First-principles data

| crystal | space group | system | method | remark | result | experiment |
|---|---|---|---|---|---|---|
| Pt<sub>4</sub>Ba<sub>2</sub>GeSb<sub>3</sub> | P-4m2, #115 | +2.4% biaxial strain in the (110) plane, other dimensions held | DFT (r2SCAN) | - | energy difference ΔE with respect to the unstrained lattice 15.40 meV atom⁻¹; average of the two in-plane principal stresses (tension taken as positive) 4.146 GPa | - |
| AuAg<sub>2</sub>Sb<sub>4</sub> | C2/m, #12 | - | DFT (r2SCAN) | - | E<sub>form</sub> 0.14 eV/atom | - |
| PdPt2AsTe | P21/m | - | SG4 | - | DOS within ~0.2 eV of E<sub>F</sub> 0.486 states/eV per atom | - |
| coesite (SiO2) | C2/c | +2% biaxial strain in the (100) plane | Vashishta (force field) | - | volume 12.2 Å³ per atom | unstrained SiO2 (C2/c): volume = 12.71 Å³/atom (diffraction) |
| CdPd<sub>7</sub> | Fm-3m, #225 | - | GFN1-xTB (tight binding) | - | volume 15.9 Å³ per atom | - |
| In<sub>5</sub>Co<sub>4</sub>Fe | P4/mmm, #123 | - | DFT (r2SCAN) | - | magnetic moment per atom 0.58 Bohr magnetons per atom | - |
| FeTlCl<sub>6</sub> | R-3, #148 | spins up-up-down | DFT (PBEsol) | - | magnetic moment per atom 0.21 Bohr magnetons per atom | - |
| SnInSc<sub>4</sub>C<sub>2</sub> | P-6m2, #187 | - | r2SCAN+SOC | - | volume 18.4 Å³ per atom | - |
| Bi<sub>2</sub>CuS<sub>4</sub> | C2/m, #12 | - | optB88-vdW | doubtful: it includes the strain energy of another functional's geometry | E<sub>form</sub> -0.43 eV/atom | - |
| NiPtCo<sub>2</sub>Ru<sub>4</sub> | Amm2, #38 | - | hybrid DFT (HSE06) | doubtful: the cell isn't fully relaxed | E<sub>form</sub> 0.05 eV/atom | - |
| InAg | R-3m, #166 | - | DFT (PBEsol) | - | E<sub>form</sub> 0.01 eV/atom | - |
| Ta3Ni4 | I4/mmm | - | PET-OMat-S (machine-learned potential) | - | incompressibility 205 GPa | - |